Calculated properties

cubic perovskite RbMnCl3 by r2SCAN+U+rVV10 → volume 26 Å³/atom
delafossite EuCuO2 by r2SCAN → volume 16 Å³/atom [measured: volume 16.23 Å³/atom (diffraction)]
orthorhombic KFeI4 (I222, orthorhombic) by r2SCAN+rVV10 → volume 43 Å³/atom
cubic CrPtSb (F-43m, cubic) by r2SCAN → volume 20 Å³/atom
BaNiMn2O6 (C2/m) by PBE → volume 14 Å³/atom
orthorhombic Ba2ThO4 (Pbam, orthorhombic) by r2SCAN → volume 19 Å³/atom
hexagonal ThRu3Si2 (P6/mmm, hexagonal) by r2SCAN → volume 16 Å³/atom
triclinic CaGe2O5 by r2SCAN → volume 11 Å³/atom [measured: volume 11.35 Å³/atom (diffraction)]